First-principles data

At the DFT (PBE) level, CuZn2O3 (P3m1, No. 156) (remark: doubtful) shows an electronic density of states near the Fermi level (within about 0.4 eV) of 0.493 states/eV per atom and an electron spin polarization in an energy window around E_F of -7.25 %. According to LAK, ZrHf5C6 (C2/m, No. 12) has an electronic density of states near the Fermi level (within about 0.4 eV) of 0.116 states/eV per atom. At the LAK level, Mn2PtPd3Ni6 (Pmm2) shows an electronic density of states near the Fermi level (within about 0.4 eV) of 0.684 states/eV per atom, an electron spin polarization in an energy window around E_F of -63.67 % and a largest local spin magnetic moment μ_spin of 3.982 μ_B. According to DFT (PBEsol), Li (Im-3m, No. 229) (started as bcc) has an electronic density of states near the Fermi level (within about 0.4 eV) of 0.483 states/eV per atom and a structural energy difference ΔE relative to the fcc phase of 5.77 meV per atom. At the WC level, HfMoCo2Si2 (Pmc21, No. 26) (+1.5% biaxial strain in the (001) plane) shows an electronic density of states near the Fermi level (within about 0.4 eV) of 0.621 states/eV per atom. At the DFT (PBEsol) level, Zr3Al3C5 (P63/mmc, No. 194) (at 6 GPa) shows an electronic density of states near the Fermi level (within about 0.4 eV) of 0.093 states/eV per atom. In the lab, unstrained SrRuO3 (Pnma) shows an ordered moment of 1.4 μB (for Ru, neutron powder diffraction). At the DFT (PBEsol) level, GdFeO3-type SrRuO3 (+4.5% shear strain between [010] and [001]) shows an electronic density of states near the Fermi level (within about 0.4 eV) of 0.499 states/eV per atom, an electron spin polarization in an energy window around E_F of -26.23 %, a largest local spin magnetic moment μ_spin of 1.018 μ_B, an E(ε) − E(0) of 5.346 meV per atom and a tangential stress of 3.170 GPa. At the revTPSS level, Hf3Nb4C3N4 (Cm, No. 8) (+1% uniaxial strain along [010]) shows an electronic density of states near the Fermi level (within about 0.4 eV) of 0.329 states/eV per atom. According to DFT-LDA, NbPt3S6Se2 (P2/m, No. 10) (at 2 GPa) (remark: doubtful) has an electronic density of states near the Fermi level (within about 0.4 eV) of 0.374 states/eV per atom. According to GFN1-xTB (tight binding), NbW3S7Se (Cm, No. 8) (+2% uniaxial strain along [100]) has an electronic density of states near the Fermi level (within about 0.4 eV) of 0.326 states/eV per atom, an E(ε) − E(0) of 1.099 meV per atom and a stress along the uniaxial loading direction (positive for tension) of 0.939 GPa. According to DFT (PBEsol), CrTiCN (Pmmm) (+4.5% shear strain between [010] and [001]) has an electronic density of states near the Fermi level (within about 0.4 eV) of 0.248 states/eV per atom, a largest local spin magnetic moment μ_spin of 2.048 μ_B, an E(ε) − E(0) of 10.71 meV per atom and a tangential stress of 8.335 GPa. According to DFT (PBE), NbGe2 (Pnma, No. 62) has an electronic density of states near the Fermi level (within about 0.4 eV) of 0.550 states/eV per atom. According to DFT (PBEsol), SiSn (P3m1) has an electronic density of states near the Fermi level (within about 0.4 eV) of 0.119 states/eV per atom. When MnPd (CuAuI type, P4/mmm) is measured, the ordered moment is 4.4 μB (for Mn, 298 K, neutron diffraction). At the PW91 level, CsCl-type MnPd shows an electronic density of states near the Fermi level (within about 0.4 eV) of 0.599 states/eV per atom and a largest local spin magnetic moment μ_spin of 3.793 μ_B. According to TPSS, CsW3Cl9 (P-3, No. 147) (remark: doubtful: the average over energy may be far from the value at the Fermi level itself, and can even change the other way) has an electronic density of states near the Fermi level (within about 0.4 eV) of 0.400 states/eV per atom. According to DFT (PBE), Nb3AlC2 (P63/mmc, No. 194) has an electronic density of states near the Fermi level (within about 0.4 eV) of 0.302 states/eV per atom.